Calculated properties

r2SCAN shifted to the HSE06 gap run on tetragonal RhPdAgF6 (space group #102) finished: ordinary-ray index of refraction at a wavelength of 589 nm = 3.09, refractive index n in the crystallographic c direction at λ = 589 nm = 2.87
r2SCAN+rVV10 shifted to the HSE06 gap run on EuMg2Bi2 (space group P-3m1) finished: ordinary-ray index of refraction at a wavelength of 589 nm = 3.45, refractive index n in the crystallographic c direction at λ = 589 nm = 3.65
r2SCAN shifted to the HSE06 gap run on NbVO5 (space group Pnma) finished: na(589 nm) = 2.23, real part of the refractive index for E ∥ b at 589 nm = 2.24, refractive index n in the crystallographic c direction at λ = 589 nm = 2.22
r2SCAN+rVV10 shifted to the HSE06 gap run on triclinic Ta10Sr17S42 (space group #1) finished: 589 nm refractive index for polarization 22° off the c-axis = 2.54, index of refraction at 40° to the a-axis for a wavelength of 589 nm = 2.57, real part of the refractive index at 589 nm with the electric field 39° off the b axis = 2.59
r2SCAN shifted to the HSE06 gap run on CaScF5 (space group Immm) finished: na(589 nm) = 1.41, real part of the refractive index for E ∥ b at 589 nm = 1.41, refractive index n in the crystallographic c direction at λ = 589 nm = 1.44
r2SCAN+rVV10 shifted to the HSE06 gap run on monoclinic C10H12N6O2 (space group #14) finished: index of refraction at 8° to the a-axis for a wavelength of 589 nm = 1.57, refractive index at 589 nm for light polarized nearly perpendicular to the ab plane = 1.89, real part of the refractive index for E ∥ b at 589 nm = 1.97
r2SCAN+rVV10 shifted to the HSE06 gap run on monoclinic UIBr3 (space group #12) finished: 589 nm refractive index for polarization 43° off the c-axis = 2.03, real part of the refractive index for E ∥ b at 589 nm = 2.08, index of refraction at 37° to the a-axis for a wavelength of 589 nm = 2.23
r2SCAN shifted to the HSE06 gap run on monoclinic V2ZrLi3Se6 (space group #12) finished: 589 nm refractive index for polarization 14° off the c-axis = 2.81, real part of the refractive index at 589 nm with the electric field 11° off the b axis = 2.84, index of refraction at 10° to the a-axis for a wavelength of 589 nm = 3.35
r2SCAN+U shifted to the HSE06 gap run on orthorhombic VTi3O8 (space group #21) finished: na(589 nm) = 2.21, real part of the refractive index for E ∥ b at 589 nm = 2.39, refractive index n in the crystallographic c direction at λ = 589 nm = 2.41
r2SCAN+U shifted to the HSE06 gap run on trigonal UMgTlCl6 (space group #163) finished: ordinary-ray index of refraction at a wavelength of 589 nm = 1.82, refractive index n in the crystallographic c direction at λ = 589 nm = 1.80
r2SCAN+rVV10 shifted to the HSE06 gap run on orthorhombic zinc telluride (ZnTe) (space group #59) finished: na(589 nm) = 3.01, real part of the refractive index for E ∥ b at 589 nm = 3.15, refractive index n in the crystallographic c direction at λ = 589 nm = 2.95; vs expt.: ZnTe (F-43m): refractive index = 3.04 (at 600 nm, 293 K, recommended fit to published measurements); ZnTe (cubic (-43m), F-43m): refractive index = 2.91 (at 700 nm)
r2SCAN shifted to the HSE06 gap run on kesterite ZnAg2GeSe4 finished: ordinary-ray index of refraction at a wavelength of 589 nm = 3.16, refractive index n in the crystallographic c direction at λ = 589 nm = 3.06